Formula  Symmetry  System  Method  Result  experimental value
CuCr₂Te₂SeCl  No. 46  -  DFT (r2SCAN)  enthalpy of formation -0.62 eV atom⁻¹  -
Cs2Mn3Ag14  R-3m  -  DFT (r2SCAN)  incompressibility 57 GPa  -
CaMg₃Se₄  No. 6  -  HSEsol  cell volume per atom 27.8 A^3/atom  -
thortveitite (scandium disilicate)  -  -  DFT (r2SCAN)  modulus of rigidity (G) 78.3 GPa; E 204 GPa  Young's modulus 229 GPa (beta (type C), ceramic, 300 K, nanoindentation)
CoSbOF₅  No. 13  u: 8.3, double counting: following, kelvin: 600  PBEsol+DMFT at 600 K with U = 8.3 eV and no U on the anions, paramagnetic  DMFT bandgap E_g in the PM phase 1.7 eV; largest long-lived local moment of the paramagnet along a single axis from dynamical mean-field theory 2.9 μB; largest single-axis instantaneous local moment from dynamical mean-field theory 2.89 μB  -
MnCoAs  P4/nmm  -  DFT (PBE)  density 7.83 g/cm3; cohesive energy 4.19 eV atom⁻¹; electronic density of states at the Fermi level N(E_F) 0.83 per eV per atom  -
NbCo4Al3Ge  R3m  -  DFT (r2SCAN)  enthalpy of formation -0.39 eV atom⁻¹  -
Lu₃IrO₆  No. 148  -  DFT (r2SCAN)  cell volume per atom 13.1 A^3/atom  -
Li₈Tc₆O₂₅  No. 1  -  DFT (r2SCAN)  enthalpy of formation -1.79 eV atom⁻¹  -
EuGa₄  No. 139  -  DFT (r2SCAN)  total magnetic moment per atom 1.39 μB per atom  saturation moment per atom 1.4 μB (BaAl4-type tetragonal, single crystal, in a saturating field, 2 K, isothermal magnetisation)
Ra₄Ba₂Au₃As₃  No. 139  -  r2SCAN+rVV10  density 8.46 g/cm3; formation energy ΔE_cp relative to the most competing phases 13 meV per atom; cohesive energy 3.70 eV atom⁻¹  -
EuSbO₄  No. 13  -  the free ion's multiplets  free-ion μ_eff of the f ion at 300 K 3.1 μB  -
TlB2F7  R-3m  -  r2SCAN0  enthalpy of formation -2.96 eV atom⁻¹  -
PaTaO₅  No. 28  -  DFT (PBEsol)  density 8.23 g/cm3  -
rubidium orthovanadate (Rb₃VO₄)  No. 121  -  hybrid DFT (HSE06)  theoretical smallest valence-to-conduction band separation at the same k-point 5.29 eV  -
IrSeCl  No. 186  -  r2SCAN+rVV10  total magnetic moment per atom 0.00 μB per atom  -